Calculated properties

With DFT (PBEsol), we obtain for ZrWC2 (P4/mmm) (remark: without LO-TO splitting) a highest optical phonon frequency at Γ of 700 1/cm. With DFT (PBEsol), we obtain for ordered Mg0.25Zn0.75S (No. 156) (remark: without LO-TO splitting) a highest optical phonon frequency at Γ of 389 1/cm. With MACE-MPA-0 (machine-learned potential), we obtain for MoTiN2 (No. 123) (remark: without LO-TO splitting) a highest optical phonon frequency at Γ of 424 1/cm. Calculations on S (P3221) (-0.75% biaxial strain in the (0001) plane) with PBEsol+D3 (remark: without LO-TO splitting) yield a highest optical phonon frequency at Γ of 489 1/cm. In the lab, unstrained S (Fddd) shows a highest zone-centre phonon of 477 cm⁻¹ (the highest of the modes with A_g symmetry, below 20 K, by vibrational spectroscopy). Calculations on Pb3Cd3Sb2WO14 (No. 150) with CHGNet 0.3.0 (machine-learned potential) (remark: without LO-TO splitting) yield a highest optical phonon frequency at Γ of 699 1/cm. Calculations on Ba2TiSnO6 (P4/mmm) with rigid-ion Morse (force field) (remark: without LO-TO splitting) yield a highest optical phonon frequency at Γ of 717 1/cm. Calculations on Hg2STe (P3m1) (-2% uniaxial strain along [0001]) with Stillinger-Weber (force field) (remark: without LO-TO splitting) yield a highest optical phonon frequency at Γ of 330 1/cm. With r2SCAN meta-GGA, we obtain for α-tin (remark: without LO-TO splitting) a highest optical phonon frequency at Γ of 192 1/cm. Experimentally, Sn (diamond cubic (alpha-Sn), Fd-3m) has a highest zone-centre phonon of 198 cm⁻¹ (film, 300 K, Raman spectroscopy). With DFT (PBEsol), we obtain for Cu3Zn2 (R-3m) (remark: without LO-TO splitting) a highest optical phonon frequency at Γ of 267 1/cm. With r2SCAN meta-GGA, we obtain for CuCoAl2 (Fm-3m) (remark: without LO-TO splitting) a highest optical phonon frequency at Γ of 337 1/cm. Calculations on CoBe (No. 221) with DFT (PBE) (remark: without LO-TO splitting) yield a highest optical phonon frequency at Γ of 523 1/cm. Calculations on Hf5C2N3 (No. 12) with MACE-MPA-0 (machine-learned potential) (remark: without LO-TO splitting) yield a highest optical phonon frequency at Γ of 557 1/cm. With DFT (PBEsol), we obtain for SC16 gallium arsenide (No. 205) (at p = 1 GPa) (remark: doubtful; without LO-TO splitting) a highest optical phonon frequency at Γ of 254 1/cm. Measurements on GaAs (F-43m) at ambient pressure find a highest zone-centre phonon of 269.1 cm⁻¹ (polycrystal, 295 K, micro-Raman). Calculations on TiO2 (titanium dioxide) (No. 137) (using the HfO2 cell parameters) with PBE+U (remark: without LO-TO splitting) yield a highest optical phonon frequency at Γ of 557 1/cm. In experiments on unstrained TiO2 (rutile, P42/mnm), the highest zone-centre phonon is 826 cm⁻¹ (Raman). Calculations on MnRuGd2O6 (No. 225) with CHGNet 0.3.0 (machine-learned potential) (remark: without LO-TO splitting) yield a highest optical phonon frequency at Γ of 634 1/cm. Calculations on Sn2TiS4Se2 (No. 156) with PET-MAD-S 1.6+D3(BJ) (machine-learned potential) (remark: without LO-TO splitting) yield a highest optical phonon frequency at Γ of 370 1/cm. With DFT (PBEsol), we obtain for cubic perovskite CsCaF3 (Pm-3m) (remark: without LO-TO splitting) a highest optical phonon frequency at Γ of 359 1/cm. Calculations on ordered Cd0.8Mg0.2Se (No. 119) with PBEsol+D3(BJ) (remark: without LO-TO splitting) yield a highest optical phonon frequency at Γ of 315 1/cm. With GFN1-xTB (tight binding), we obtain for Ti2CN (No. 123) (at p = 2 GPa) (remark: without LO-TO splitting) a highest optical phonon frequency at Γ of 512 1/cm. With DFT-LDA, we obtain for a freestanding sheet of SnSeTe (strained +1.2% along both in-plane axes) (remark: without LO-TO splitting) a highest optical phonon frequency at Γ of 216 1/cm. With DFT (PBE), we obtain for ordered Ge0.25Si0.75 (No. 115) ((100) in-plane biaxial strain of +2%, no out-of-plane cell relaxation) (remark: without LO-TO splitting) a highest optical phonon frequency at Γ of 462 1/cm. When Ge0.25Si0.75 (diamond-type random alloy, Fd-3m) is measured, the highest zone-centre phonon is 502 cm⁻¹ (film, 300 K, Raman scattering). Calculations on InBN2 (No. 156) with PET-OMat-S (machine-learned potential) (remark: without LO-TO splitting) yield a highest optical phonon frequency at Γ of 1190 1/cm. With rVV10, we obtain for SbOBr3 (C2/m) (remark: without LO-TO splitting) a highest optical phonon frequency at Γ of 680 1/cm. With PBE+D3(BJ), we obtain for ZnCdBr2I2 (No. 25) (remark: without LO-TO splitting) a highest optical phonon frequency at Γ of 211 1/cm. With PET-OMat-S (machine-learned potential), we obtain for Li2S (lithium sulfide) (No. 225) (remark: without LO-TO splitting) a highest optical phonon frequency at Γ of 374 1/cm. In experiments on it, the highest zone-centre phonon is 373 cm⁻¹ (powder, Raman spectroscopy). Calculations on CdSiP2 (cadmium silicon phosphide) (No. 115) (at p = 2 GPa) with DFT (PBE) (remark: without LO-TO splitting) yield a highest optical phonon frequency at Γ of 496 1/cm. With DFT (PBE), we obtain for CdMgTe2 (P3m1) (remark: without LO-TO splitting) a highest optical phonon frequency at Γ of 235 1/cm. Calculations on Ge2SeTe (P4/mmm) with AM05 (remark: without LO-TO splitting) yield a highest optical phonon frequency at Γ of 96 1/cm. With PET-MAD-S 1.6 (machine-learned potential), we obtain for Cu2S (copper(I) sulfide) (No. 224) (remark: without LO-TO splitting) a highest optical phonon frequency at Γ of 426 1/cm. Calculations on CdNiO4 (No. 74) with DFT-LDA (remark: without LO-TO splitting) yield a highest optical phonon frequency at Γ of 831 1/cm. With MACE-MPA-0 (machine-learned potential), we obtain for IrNi3Si4 (R3) (remark: without LO-TO splitting) a highest optical phonon frequency at Γ of 347 1/cm. Calculations on SrCaCo4As4 (C2/m) with SevenNet-0 (machine-learned potential) (remark: without LO-TO splitting) yield a highest optical phonon frequency at Γ of 273 1/cm.